First-principles data

When OsIn2 (Fddd) is calculated with DFT-r2SCAN, the min. optical phonon freq. at Γ (imag. as negative) is 44.66 cm^-1.

We ran GFN1-xTB (tight binding) on Nb2WReS8 (Pmm2) (0% unlike-species pairs, Pmm2 ordering) and found that its average DOS within approximately ±0.4 eV of the Fermi level is 0.627 states/eV per atom.

We ran DFT-PBEsol on MnRhCoGe (F-43m) ([111] axis strained by +2%, remaining dimensions unchanged) and found that its average DOS within approximately ±0.2 eV of the Fermi level is 0.281 states/eV per atom, its Fermi-surface average of v_F is 5.828 10⁵ m/s, its spin polarisation of the electronic states near the Fermi level is 88.78 %, its largest local spin magnetic moment μ_spin is 3.346 μB, its magnetocrystalline anisotropy energy (positive for an easy axis) is 0.013 meV per atom and its K_u is 0.161 MJ/m³.

Measurements on CdO (Fm-3m) find a band gap of 0.8 eV. When rock-salt cadmium oxide is calculated with optB88-vdW, the calculated electronic band gap is 0.0 eV.

When RuCo3Ni4Ge4 (P3m1) is calculated with DFT-r2SCAN, the average volume per atom is 12 Å³ per atom.

When Mg4Pt2PdAg (R-3m) is calculated with DFT-PBEsol, the formation energy from the elements is -0.7 eV per atom.

When MgPt5Al4 (P4/mmm) is calculated with DFT (LDA), the average DOS within approximately ±0.2 eV of the Fermi level is 0.373 states/eV per atom.

We ran HSE12 on Fr3CuAg2Bi2 (P-1) (33% unlike-species pairs, P-1 ordering) and found that its calculated electronic band gap is 1.6 eV.

We ran rev-vdW-DF2 on As2S2Se (R3m) (+0.5% (0001) biaxial strain) and found that its strain-induced change in total energy is 0.412 meV per atom and its ⟨σ_∥⟩ (tension positive) is 0.650 GPa.

When ThCu2Sb2 (P-3m1) (+2.25% biaxial strain in (0001), no Poisson relaxation) is calculated with DFT-PBEsol, the average DOS within approximately ±0.2 eV of the Fermi level is 0.173 states/eV per atom, the strain-induced change in total energy is 15.12 meV per atom and the ⟨σ_∥⟩ (tension positive) is 4.580 GPa.

We ran DFT-r2SCAN on MoIr2Co (Ama2) (+3% uniaxial strain along [100]) and found that its maximum first-shell Mo–neighbour separation r_max is 2.740 Å and its ⟨ε_⊥⟩ is -0.662 %.

When ScBiO4 (Cmmm) (-0.5% (010) biaxial strain) is calculated with DFT-PBEsol, the average volume per atom is 13 Å³ per atom.

When C3H9ClSi (P21/m) is calculated with HSE06+D3, the shortest H–neighbor distance in the first coordination shell is 1.090 Å and the maximum first-shell H–neighbour separation r_max is 1.093 Å.

When LaLi3Al2 (P6/mmm) is calculated with sX-LDA, the calculated electronic band gap is 0.0 eV.

We ran M06-HF on Cs2Rb2KCuSb2 (R-3m) and found that its calculated minimum direct band gap is 5.398 eV.

We ran DFT-r2SCAN on Li2CdPbO4 (P2/m) and found that its unit-cell parameter a is 5.398 Å, its unit-cell edge length b is 3.237 Å, its c is 5.713 Å, its calculated density is 7.104 g/cm^3 and its ⟨d_NN⟩ is 2.205 Å.

When Cd3CaO4 (Cmmm) (+1% (001) biaxial strain) is calculated with DFT-PBEsol, the calculated electronic band gap is 0.2 eV.

When Mg2Co2Ge (P4/mbm) is calculated with DFT-r2SCAN, the calculated electronic band gap is 0.0 eV.

When HoIr3Cu2 (P6/mmm) (constrained to the HoCo3Cu2 lattice) is calculated with DFT-PBEsol, the ⟨d_NN⟩ is 2.482 Å and the mean bond length between the Ir site and its 8 nearest neighbours is 2.423 Å.

When Hf5C4As (Immm) is calculated with DFT-r2SCAN, the average DOS within approximately ±0.2 eV of the Fermi level is 0.155 states/eV per atom, the polycrystalline shear modulus in the Voigt-Reuss-Hill approximation is 156.6 GPa, the modulus of elasticity (Hill average) is 375.6 GPa, the VRH Poisson's ratio is 0.199, the longitudinal wave velocity of the polycrystalline aggregate is 5.868 km s⁻¹ and the polycrystalline shear wave velocity is 3.596 km s⁻¹.

When CoNi5 (P-62m) (+1% (0001) biaxial strain) is calculated with CHGNet 0.3.0 (machine-learned potential), the strain-induced change in total energy is 2.241 meV per atom and the ⟨σ_∥⟩ (tension positive) is 3.273 GPa.

Experiment gives Mo (Im-3m) a volume of 15.59 Å³/atom (diffraction). When A15 molybdenum is calculated with DFT-PBEsol, the average volume per atom is 16 Å³ per atom.

When InAl5P3Sb3 (P3m1) (-1.6% (0001) biaxial strain) is calculated with DFT-r2SCAN, the unit-cell parameter a is 4.083 Å, the c is 20.75 Å, the calculated density is 3.924 g/cm^3, the ⟨d_NN⟩ is 2.472 Å, the shortest In–neighbor distance in the first coordination shell is 2.544 Å and the maximum first-shell In–neighbour separation r_max is 2.699 Å.

When Li8SnPbO8 (Amm2) is calculated with DFT (LDA) (remark: doubtful: it includes the strain energy of another functional's geometry), the formation energy from the elements is -2.0 eV per atom.